Computed values

the (110) Ta2NbRu3 surface (P4/mmm) (t_film = 4.3 Å) was studied in PW91, where its density of states within about 0.2 eV of the Fermi level equals 1.147 states/eV per atom. The Ga_{Ge} defect in SiGe2N4 (I-42d) (1 out of 8) was studied in DFT (r2SCAN), where its substitution energy equals 0.65 eV. Within revPBE, the (11-20) surface of Zn2PI (R3m) (4.0 Å film) is found to have an ionization energy of 5.69 eV. Within DFT (PBE), the V_{N}× defect (next to 2 Hf, 3 Ti and 1 Zr) in HfZrTi2N4 (I-4m2) (32 atoms/cell) is found to have a density of states within about 0.4 eV of the Fermi level of 0.428 states/eV per atom. The Ga_{Zn} defect in MgZn3Te4 (P-43m) (x_Ga = 16.7%) was studied in DFT (PBEsol), where its calculated widest gap near the Fermi level equals 0.366 eV and its calculated gap between filled and empty levels equals 0.000 eV. Experiment gives undoped MgZn3Te4 (alloy, F-43m) a band gap of 2.4 eV (UV-vis-NIR transmittance). The N_{C} defect in Si5C (I-4m2) (1 out of 5) was studied in DFT (r2SCAN), where its lattice constant a equals 3.595 Å, its lattice constant c equals 15.26 Å, its mean distance from the doped site to its 4 nearest neighbours equals 2.071 Å and its change in volume per atom equals -0.168 %. the (11-20) SnGe surface (P3m1) (H-terminated 6.5 Å slab) was studied in DFT (r2SCAN), where its electron affinity equals 3.68 eV. Ta substituting for W in WAl4 (I4/m) (1 in 5) was studied in MACE-MPA-0 (machine-learned potential), where its substitution energy equals -0.32 eV.